We ran DFT-r2SCAN on SrNp2O6 (space group C2/c) and found that its mean atomic volume is 14 Å³/atom.

We ran DFT-PBE on K2Ag4S3 (space group P-42m) and found that its mean atomic volume is 47 Å³/atom. In the lab, K2Ag4S3 (C2/m) shows a volume of 22.82 Å³/atom (diffraction).

When SbAsTe3 (space group P3_1) is calculated with r2SCAN+rVV10, the crystal density is 5.93 g cm⁻³, the E_hull (compound itself excluded from the hull) is 66 meV atom⁻¹ and the E_coh per atom is 2.68 eV/atom.

We ran PBE force theorem on V2Tc3Mn (space group P-3m1) (transition: Curie) and found that its force-theorem Weiss temperature is 124 K.

We ran DFT-HSE06 on lithium scandate (space group I4_1/amd) and found that its computed min. direct gap is 5.75 eV.

We ran r2SCAN+rVV10 on LiTlCl2 (space group I4/mcm) and found that its magnetic moment per atom is 0.0 μB/atom.

We ran r2SCAN+U+rVV10 on CoReO4 (space group Cmmm) and found that its mean atomic volume is 11 Å³/atom.

When Ti2O(PO4)2 (space group I4/mmm) is calculated with DFT-r2SCAN, the mean atomic volume is 18 Å³/atom. Experimentally, Ti2O(PO4)2 (P-1) has a volume of 14.88 Å³/atom (diffraction).